Calculated properties

formula & space group & case & theory & remark & result & expt. \\
\hline
Li2VNbO6 & R3 & - & LDA & doubtful & average electron effective mass 2.21 m_0 & - \\
CaPbCrNbO6 & No. 216 & on the lattice of SrPbCrNbO6 & r2SCAN & - & largest local magnetic moment (spin contribution) 2.731 μB & - \\
BaSrO20 & P422 & - & PBE+D3(BJ) & - & a-axis lattice constant 5.729 Å; c 9.106 Å; D_calc 3.028 g/cm3; mean nearest-neighbour (NN) spacing 1.400 Å; maximum distance from O to its first-shell neighbors 1.278 Å & - \\
ordered GeS1.5Se0.5 & No. 156 & - & r2SCAN & - & D(E) averaged from about 0.2 eV below to about 0.2 eV above EF 0.102 states/eV per atom & - \\
ordered Hf0.25Zr0.75O2 & No. 25 & +2.4% biaxial strain in the (100) plane, other dimensions held & PBE & - & average electron effective mass 0.86 m_0 & - \\
Cu2Co3Ni3 & R-3m & at 5 GPa & PBEsol & - & magnetic moment 0.83 μ_B/atom & - \\
SrAlGeH & No. 156 & - & LDA & - & bulk modulus B0 57 GPa & - \\
Hf3TiCN3 & No. 107 & - & r2SCAN & - & D(E) averaged from about 0.2 eV below to about 0.2 eV above EF 0.293 states/eV per atom & - \\
HfTi3O8 & C2/m & -1.6% uniaxial strain along [001] & HSE06+D3(BJ)-ATM & - & calculated lowest direct band-gap energy E_dir 3.425 eV & - \\
ilmenite-type ZnSnO3 & R-3 & - & PBE+D3 & doubtful: it includes the strain energy of another functional's geometry & relative total energy (P2/c phase taken as zero) -140.1 meV per atom & - \\
In3P2Sb & No. 156 & - & PET-OMat-S (machine-learned potential) & - & volume per atom 29.6 Å³ per atom & - \\
Ge2N2O & No. 44 & - & PBEsol & - & directionally averaged hole effective mass (harmonic mean) 1.355 m_0 & - \\
MgZn2O3 & No. 36 & - & r2SCAN & doubtful: it includes the strain energy of another functional's geometry & formation energy per atom -2.08 eV per atom & - \\
PbSi7C8 & No. 156 & -1% uniaxial strain along [0001] & MACE-MPA-0 (machine-learned potential) & - & volume per atom 11.4 Å³ per atom & - \\
Ti2Ta2NbCo5 & No. 123 & +3% biaxial strain in the (110) plane & PBE & - & volume per atom 13.9 Å³ per atom & - \\
Ga2AlSbAs2 & No. 156 & - & PET-OMat-S (machine-learned potential) & - & bulk modulus B0 55 GPa & - \\
C54-TiSi2 & - & +1.5% uniaxial strain along [100] & MACE-MPA-0 (machine-learned potential) & - & volume per atom 14.1 Å³ per atom & unstrained TiSi2 (Fddd): volume = 14.14 Å³/atom (diffraction) \\
B2NP & No. 156 & +3% uniaxial strain along [0001], other dimensions held & PET-OMat-S (machine-learned potential) & - & lowest ω_opt(Γ) (< 0 if imaginary) 258.3 cm⁻¹ & - \\
ZrTiO4 & P-4m2 & at 6 GPa & PBE & doubtful & directionally averaged hole effective mass (harmonic mean) 1.192 m_0 & - \\
LaIBr & P-3m1 & P-3m1 order with 10% unlike pairs & PBE+D3(BJ) & - & calculated electronic band gap 0.00 eV & - \\
ordered AlP0.5As0.5 & No. 160 & -1% biaxial strain in the (0001) plane & PET-MAD-S 1.6 (machine-learned potential) & - & strain energy Es 2.207 meV per atom; mean in-plane stress σ∥ (positive = tensile) -1.686 GPa & - \\
Ag2CuSn & No. 6 & +2.4% uniaxial strain along [010] & PBE & - & volume per atom 18.0 Å³ per atom & - \\
ordered Hf0.5Zr0.5O2 & No. 115 & at 5 GPa & HSE06@PBE & - & calculated lowest direct band-gap energy E_dir 6.434 eV & - \\
LiCa2LaTi4O12 & No. 139 & at 8 GPa & LDA & doubtful & directionally averaged hole effective mass (harmonic mean) 1.962 m_0 & - \\